{"compound": "RbK2Ag3P2", "space_group": "R-3m, rhombohedral", "method": "r²SCAN+rVV10", "enthalpy of formation [eV per atom]": -0.40}
{"compound": "sodium metaborate", "space_group": "R-3c, rhombohedral", "method": "r2SCAN", "enthalpy of formation [eV per atom]": -2.44, "experiment": "formation enthalpy -977 kJ/mol (298 K)"}
{"compound": "Bi6MoO12", "space_group": "R-3, rhombohedral", "method": "r2SCAN", "enthalpy of formation [eV per atom]": -1.48}
{"compound": "Ba2NiUO6", "space_group": "Fm-3m, cubic", "method": "r2SCAN", "enthalpy of formation [eV per atom]": -2.95}
{"compound": "Re2Co3Al", "space_group": "Cmmm, orthorhombic", "system": "NM calculation", "method": "r2SCAN", "enthalpy of formation [eV per atom]": 0.01}
{"compound": "K2NaMnF6", "space_group": "I4/mmm, tetragonal", "method": "r²SCAN+U", "enthalpy of formation [eV per atom]": -3.02}
{"compound": "Bi3AsTe6", "space_group": "R3m, rhombohedral", "method": "HSE06", "enthalpy of formation [eV per atom]": -0.17}
{"compound": "Nd2Zr3O8Br2", "space_group": "Pbcn, orthorhombic", "method": "r²SCAN+rVV10", "enthalpy of formation [eV per atom]": -3.45}
{"compound": "Magnéli phase tetravanadium heptoxide", "method": "r²SCAN+U+rVV10", "enthalpy of formation [eV per atom]": -2.51, "experiment": "formation enthalpy -2657 kJ/mol (298 K)"}
{"compound": "As2Te2Se", "space_group": "R-3m, rhombohedral", "method": "r2SCAN", "enthalpy of formation [eV per atom]": -0.03}
{"compound": "zirconium silicon telluride", "space_group": "P4/nmm, tetragonal", "method": "r²SCAN+rVV10", "enthalpy of formation [eV per atom]": -0.91}
{"compound": "Cs2LiVO4", "space_group": "Cmc21, orthorhombic", "method": "r²SCAN+rVV10", "enthalpy of formation [eV per atom]": -2.50}
{"compound": "AgGeF6", "space_group": "P-1, triclinic", "method": "r²SCAN+rVV10", "enthalpy of formation [eV per atom]": -2.18}
{"compound": "Sc2GeSe", "space_group": "R-3m, rhombohedral", "method": "r²SCAN+rVV10", "enthalpy of formation [eV per atom]": -1.45}
{"compound": "Ag2Ga2SeS3", "space_group": "C2, monoclinic", "method": "HSE06", "enthalpy of formation [eV per atom]": -0.62}
{"compound": "aluminum selenide", "space_group": "Cc, monoclinic", "method": "r2SCAN", "enthalpy of formation [eV per atom]": -1.01, "experiment": "formation enthalpy -566.8 kJ/mol (powder, 298 K, tabulated standard enthalpy of formation)"}